Computed values

HSE06 gives Ni2PdGe4 (R-3m) (+4.5% biaxial strain in the (0001) plane) a cell volume per atom of 16.1 Å3/atom.
PBEsol gives Cs2K2Mg4SbAs3 (I4mm) (+1.5% biaxial strain in the (001) plane) a cell volume per atom of 30.5 Å3/atom.
PBEsol predicts that Mg2Cs2AsSb (P4mm) has a cell volume per atom of 32.7 Å3/atom.
r²SCAN+SOC predicts that Cd2GeSiAs4 (I-4) (at 3 GPa) has a cell volume per atom of 23.6 Å3/atom.
HSE06 gives AuKBr2 (P63/mmc) a cell volume per atom of 46.0 Å3/atom.
LDA gives WVNbSi6 (Fmm2) a cell volume per atom of 13.4 Å3/atom.
PET-OMat-S (machine-learned potential) gives Zr2Co2Ni (Immm) a cell volume per atom of 15.1 Å3/atom.
BEEF-vdW gives Cd2CaSb2 (P-3m1) (at 8 GPa) a cell volume per atom of 25.9 Å3/atom. Measurements on Cd2CaSb2 (P-3m1) at ambient pressure find a volume of 28.44 Å³/atom (diffraction).
PET-MAD-S 1.6 (machine-learned potential) predicts that TlRb4F5 (I4) has a cell volume per atom of 22.1 Å3/atom.
r²SCAN predicts that CuIrSc2 (Fm-3m) has a cell volume per atom of 16.7 Å3/atom.
PBEsol predicts that calcium orthostannate (Pbam) (-1.5% biaxial strain in the (001) plane) has a cell volume per atom of 12.6 Å3/atom. In experiments on unstrained Ca2SnO4 (Pbam), the volume is 13.02 Å³/atom (diffraction).
GFN1-xTB (tight binding) gives Ag2ICl (P4/mmm) a cell volume per atom of 25.7 Å3/atom.
SevenNet-0 (machine-learned potential) predicts that BiTi2NaO6 (R3) has a cell volume per atom of 12.2 Å3/atom.
PET-OMat-S (machine-learned potential) gives GaAl3N3P (Amm2) a cell volume per atom of 13.0 Å3/atom.
SevenNet-l3i5 (machine-learned potential) gives InB3N4 (Cm) a cell volume per atom of 9.1 Å3/atom.
r²SCAN predicts that C54 titanium disilicide (Fddd) has a cell volume per atom of 14.0 Å3/atom. Experiment gives it a volume of 14.14 Å³/atom (diffraction).
MACE-MPA-0 (machine-learned potential) predicts that In4Co (I4/mmm) has a cell volume per atom of 23.5 Å3/atom.
PBEsol predicts that ZnPdSr2 (R3m) has a cell volume per atom of 32.1 Å3/atom.
LDA predicts that α-quartz GeO2 (P3121) (+1.5% biaxial strain in the (0001) plane) has a cell volume per atom of 12.8 Å3/atom. In the lab, unstrained GeO2 (P3121) shows a volume of 13.54 Å³/atom (298 K, diffraction).
PBEsol predicts that M-type lutetium tantalate has a cell volume per atom of 11.8 Å3/atom. As measured, LuTaO4 (P2/c) has a volume of 11.92 Å³/atom (diffraction).
PBEsol+D3 predicts that In2CuAgTe4 (I-4) (at 4 GPa) has a cell volume per atom of 28.2 Å3/atom.
GFN1-xTB (tight binding) predicts that Al3InP4 (P3m1) has a cell volume per atom of 22.7 Å3/atom.
rVV10 gives SnTiZrS6 (P3m1) a cell volume per atom of 22.1 Å3/atom.
PBEsol predicts that RhNiMg4 (Cmmm) (-3% biaxial strain in the (010) plane) has a cell volume per atom of 16.0 Å3/atom.